Simulation summary

| Crystal | Symmetry | System | observed | Method | Result |
|---|---|---|---|---|---|
| HfTa2MoC4 | No. 160 | +1.5% [1-100] uniaxial strain | - | r²SCAN | volume 11 Å³/atom |
| MoP2 | C2/m | -1.5% biaxial strain in the (001) plane | MoP2 (C2/m): c = 7.472 Å (X-ray diffraction, on the paper's own axes) | GGA-PBE | lattice constant a 8.390 Å; lattice constant b 3.119 Å; lattice constant c 7.548 Å; density 6.053 g/cm³; mean distance to the nearest neighbour 2.384 Å; shortest distance from P to its first shell of neighbours 2.194 Å |
| MgCdZn2O4 | No. 6 | (001)-plane biaxial strain: +0.8% | - | HSE06@PBE | calculated band gap 2.2 eV |
| 4H-SiC | No. 186 | at p = 3 GPa | SiC (R3m) at ambient pressure: volume 10.34 Å³/atom (diffraction) | Tersoff (force field) | volume 10 Å³/atom |
| WMo | No. 74 | +1.2% [010] uniaxial strain | - | PET-MAD-S 1.6 (machine-learned potential) | volume 16 Å³/atom |
| PbSrTi2O6 | No. 123 | - | - | CHGNet 0.3.0 (machine-learned potential) | volume 12 Å³/atom |
| InAlS3 | No. 194 | - | - | PBE+D3(BJ) | elastic Debye temperature 354.9 K |
| Mo2Te3S | - | sheet, biaxial strain ε∥ = +2.4% | - | r2SCAN+SOC | energy relative to the unstrained cell 14.18 meV/atom; mean in-plane stress, positive in tension 2.622 N/m |